PBEsol gives Ta₄NbC₅ (P6̄m2) a density of states within about 0.2 eV of the Fermi level of 0.786 states/eV per atom, a shear modulus (Hill average) of 137.9 GPa, a Young's modulus (Hill average) of 359.6 GPa, an elastic constant C11 of 521.0 GPa, an elastic constant C12 of 182.9 GPa and an elastic constant C13 of 150.5 GPa.
LDA gives Fe₂CO (R3̄m) (spin-restricted) a lattice constant a of 2.874 Å, a lattice constant c of 13.58 Å, a density of 7.165 g/cm³ and a mean distance to the nearest neighbour of 1.950 Å.
PBEsol gives InSn (P6₃/mmc) (under biaxial strain of +1% in the (112̄0) plane) a density of states within about 0.2 eV of the Fermi level of 0.544 states/eV per atom, an energy relative to the unstrained cell of 0.647 meV/atom and a mean in-plane stress, positive in tension of 0.371 GPa.
r2SCAN+SOC predicts that YGa₂N₃ (P2₁/m) has a computed smallest direct gap of 1.565 eV.
r2SCAN gives ilmenite-type ZnMnO₃ a computed gap between filled and empty bands at the mesh's k-points, which can be wider than the band gap (0 if under 0.1 eV) of 1.86 eV.
PBEsol predicts that Nb₂AsP (Imm2) (under biaxial strain of -2.25% in the (001) plane) has a density of states within about 0.2 eV of the Fermi level of 0.185 states/eV per atom, an energy relative to the unstrained cell of 18.44 meV/atom and a mean in-plane stress, positive in tension of -7.865 GPa.
PBE predicts that face-centered cubic cadmium metal has a volume of 22.5 Å³/atom. Experimentally, Cd (P63/mmc) has a volume of 21.59 Å³/atom (diffraction).
LDA gives RuNiGe₂ (P2₁/m) (under biaxial strain of +1.2% in the (001) plane) a density of states within about 0.2 eV of the Fermi level of 0.417 states/eV per atom, an energy relative to the unstrained cell of 3.171 meV/atom and a mean in-plane stress, positive in tension of 2.986 GPa.
PBEsol gives a sheet of W2TeSe3 (remark: doubtful) an ionization energy of 5.23 eV.
PBE predicts that Zr₂HfTiO₈ (P1) ((100) biaxial strain, ε∥ = +1%, ε⊥ = 0) has a computed smallest direct gap of 3.058 eV.
PBEsol predicts that Ti₂Sn₃O₁₀ (P4̄2₁m) has a mean electron mass of 0.37 m_e.
PET-OMat-S (machine-learned potential) predicts that ZrGe₃O₈ (C222) has a volume of 11.8 Å³/atom.
HSE06@PBE gives a sheet of HfZr2S6 (+1.5% uniaxial strain in its plane, at right angles to a shortest lattice vector) an ionization energy of 6.91 eV.
PBE predicts that NiPt (P3m1) (spins ferromagnetic) has a net moment of 0.49 μB/atom. Experimentally, Ni0.5Pt0.5 (alloy, Fm-3m) has a saturation moment per atom of 0.22 μB (average moment per atom).
PBEsol gives manganese thiochromite (C2/m) (uniaxial [010] strain of +2.4%) a net moment of 0.15 μB/atom. In the lab, unstrained MnCr2S4 (Fd-3m) shows a saturation moment per atom of 0.1757 μB (single crystal, 1.8 K, SQUID magnetometry).
PBEsol gives SnPb₄SSe₄ (C2/m) an energy of formation of -0.52 eV/atom.